Calculated properties

Hf2ZrSn2S10 [Cm], neutral Zr-on-Sn antisite (site 2 of 2), 30-atom cell by r2SCAN50+SOC => calculated widest gap near the Fermi level 3.618 eV, calculated gap between filled and empty levels 3.618 eV
ClOY [No. 166], nitrogen at the oxygen position, 1 in every 8 substituted by DFT (LDA) => calculated widest gap near the Fermi level 3.128 eV, calculated gap between filled and empty levels 0.345 eV
LaAgSeTe [P21/c], neutral Se-on-Te antisite, 32-atom cell by DFT-HSE06 => calculated widest gap near the Fermi level 1.296 eV, calculated gap between filled and empty levels 1.296 eV
CuRhS4Si [No. 74], platinum at the rhodium position, 1 in every 4 substituted by DFT-PBEsol => calculated widest gap near the Fermi level 0.575 eV, calculated gap between filled and empty levels 0.000 eV
KNbO3 [No. 38], sulfur at the oxygen position (5-fold site), x_S = 4.17% by LC-ωPBE (remark: doubtful: the cells may differ in a second way, such as a distortion that only some of them made, so their differences needn't come from the stated change) => calculated widest gap near the Fermi level 8.424 eV, calculated gap between filled and empty levels 8.424 eV
In2PAs [Cm] by r2SCAN0 => calculated widest gap near the Fermi level 1.660 eV, calculated gap between filled and empty levels 1.660 eV
In3Al2As5 [I-4m2] by DFT-HSE06 => calculated widest gap near the Fermi level 1.127 eV, calculated gap between filled and empty levels 1.127 eV
ZnS [P3m1], Se substituting for Zn (site 1 of 8), 1 in 24 by DFT-r2SCAN => calculated widest gap near the Fermi level 1.528 eV, calculated gap between filled and empty levels 1.528 eV; vs experimental value: undoped ZnS (β, F-43m): band gap = 3.6 eV (0 K)
Ag2GaS4Sc [No. 82], lead at the gallium position, 1 in every 5 substituted by r2SCANh => calculated widest gap near the Fermi level 1.594 eV, calculated gap between filled and empty levels 0.682 eV, net spin moment of the cell 1 μB, largest spin moment on one atom 0.120 μB
Ga8S4Se3Te [No. 6] by GW (G0W0@r2SCAN) => calculated widest gap near the Fermi level 2.083 eV, calculated gap between filled and empty levels 2.083 eV
I [Cmcm], Te substituting for I (site 2 of 2), 1 in 32 by HSE06+D3(BJ) => calculated widest gap near the Fermi level 0.882 eV, net spin moment of the cell 1 μB, largest spin moment on one atom 0.507 μB; vs experimental value: undoped I (Cmce): band gap = 1.35 eV (electrical and photoconductivity measurements)
MgMn2O4 [No. 70], platinum at the manganese position, 1 in every 8 substituted by DFT-HSE06 => calculated widest gap near the Fermi level 2.377 eV, calculated gap between filled and empty levels 2.377 eV, net spin moment of the cell 3 μB, largest spin moment on one atom 3.485 μB
BaLi2Sb2Sr [No. 164] by HISS+SOC => calculated widest gap near the Fermi level 1.195 eV, calculated gap between filled and empty levels 1.195 eV
Cl6KNaSn2 [No. 146], neutral potassium-on-tin antisite (6-fold site), supercell of 30 atoms by DFT-PBEsol (remark: doubtful: the moment doesn't fit the electron count, so bands are partly filled on this k-mesh) => calculated widest gap near the Fermi level 2.239 eV, calculated gap between filled and empty levels 0.000 eV
Hf3S7SeZr [No. 6], platinum at the hafnium position (site 2 of 3), 1 in every 6 substituted by r2SCANh => calculated widest gap near the Fermi level 1.385 eV, calculated gap between filled and empty levels 1.385 eV
ordered In0.375Ga0.625As [No. 6] by DFT-r2SCAN => calculated widest gap near the Fermi level 0.360 eV, calculated gap between filled and empty levels 0.360 eV
chalcopyrite AgAlTe2, sulfur at the tellurium position, 1 in every 16 substituted by DFT-HSE06 => calculated widest gap near the Fermi level 2.058 eV, calculated gap between filled and empty levels 2.058 eV; vs experimental value: undoped AgAlTe2 (chalcopyrite, I-42d): band gap = 2.35 eV
Ga7Te10 [No. 155], silver at the gallium position (site 1 of 3), 1 in every 14 substituted by DFT-HSE06 => calculated widest gap near the Fermi level 0.970 eV, net spin moment of the cell 0.000 μB, largest spin moment on one atom 0.195 μB
stannite CdCu2Se4Sn by HISS (remark: doubtful) => calculated widest gap near the Fermi level 1.194 eV; vs experimental value: band gap = 0.98 eV
FeSi-type RuSi [No. 198], cobalt at the silicon position, 1 in every 16 substituted by MN12-SX => calculated widest gap near the Fermi level 0.238 eV, calculated gap between filled and empty levels 0.238 eV, net spin moment of the cell 5 μB, largest spin moment on one atom 2.581 μB; vs experimental value: undoped RuSi (P213): band gap = 0.26 eV (electrical transport)
Na3LuCl6 [R3], neutral Cl vacancy (site 1 of 2), 30-atom cell by B1WC => calculated widest gap near the Fermi level 4.168 eV, calculated gap between filled and empty levels 1.383 eV, net spin moment of the cell 1 μB, largest spin moment on one atom 0.163 μB
CuSbTe [No. 62], zinc at the copper position, 1 in every 8 substituted by DFT-HSE06 => calculated widest gap near the Fermi level 0.234 eV, calculated gap between filled and empty levels 0.000 eV
chalcopyrite-type CuN2P by B3LYP => calculated widest gap near the Fermi level 3.874 eV, calculated gap between filled and empty levels 3.874 eV
K4Ta3BiO12 [Im-3m], neutral O vacancy (next to 2 Ta), 40-atom cell by DFT-HSE06 (remark: doubtful: the cell's symmetry or starting geometry may have kept it from a lower structure) => calculated widest gap near the Fermi level 1.568 eV, calculated gap between filled and empty levels 0.000 eV